DFT results

tetragonal AgGaS2, (100) in-plane biaxial strain of +3.6% / vdW-DF-C09 / V/N 22 A^3/atom; vs expt.: unstrained AgGaS2 (I-42d): volume 21.30 Å³/atom (diffraction)
Ti3Sn (Pm-3m) / OFR2 / V/N 18 A^3/atom
In2Ga2GeO8 (C2/m), -2% biaxial strain in the (001) plane / revTPSS / theoretical smallest direct gap 1.895 eV
Ti4O5 (I4/m), (001) in-plane biaxial strain of +2% / DFT-r2SCAN / average DOS within approximately ±0.2 eV of the Fermi level 0.502 states/eV per atom / half-trace of the in-plane stress tensor (compression negative) 8.455 GPa
ZrNbRu2Co2 (Imm2) / r²SCAN+rVV10 / ΔHf -0.1 eV per atom
PtMn8 (I4/mmm) / DFT-r2SCAN / theoretical density 10.62 g/cm^3 / average nearest-neighbour interatomic distance 2.387 Å / lattice parameter along the a axis 7.520 Å / unit cell dimension c 3.510 Å / mean bond length between the Mn site and its 12 nearest neighbours 2.491 Å
Sr4Ru2CoNiSi4 (C2) / r²SCAN+rVV10 / V/N 24 A^3/atom
AgCu (P2_1/m), uniaxial strain ∥ [001]: +0.75% / DFT-r2SCAN / lattice parameter along the a axis 6.814 Å / cell length b 2.789 Å / unit cell dimension c 6.985 Å / theoretical density 9.822 g/cm^3 / average nearest-neighbour interatomic distance 2.586 Å / shortest Cu–X distance (X in the first shell) 2.493 Å; vs expt.: unstrained AgCu (amorphous): density 9.75 g/cm³ (metallic glass)
WCrFe (Imma) / AM05 / theoretical E_gap 0.0 eV
Ni3Ag7 (C2/m) / EAM (force field) / Voigt–Reuss–Hill shear modulus 39.42 GPa / Hill Young's modulus EH 106.4 GPa / Poisson's ratio (Hill) 0.350 / speed of sound (longitudinal, polycrystalline) 4.150 km s⁻¹ / speed of sound (shear waves, polycrystal) 1.995 km s⁻¹ / elastic Debye temperature θD 267.2 K
WAlO4 (C2/m), (100) in-plane biaxial strain of +3% / DFT-HSE06 / lattice parameter along the a axis 8.846 Å / cell length b 5.886 Å / unit cell dimension c 4.693 Å / theoretical density 7.476 g/cm^3 / average nearest-neighbour interatomic distance 1.910 Å / shortest W–X distance (X in the first shell) 1.909 Å; vs expt.: WAlO4 (C2/m): a = 9.069, b = 5.705, c = 4.541 Å (X-ray diffraction, on the paper's own axes); unstrained WAlO4 (C2/m): density 7.69 g/cm³ (single crystal)
Ta3Ni4 (I4/mmm) / OFR2 / average DOS within approximately ±0.2 eV of the Fermi level 0.501 states/eV per atom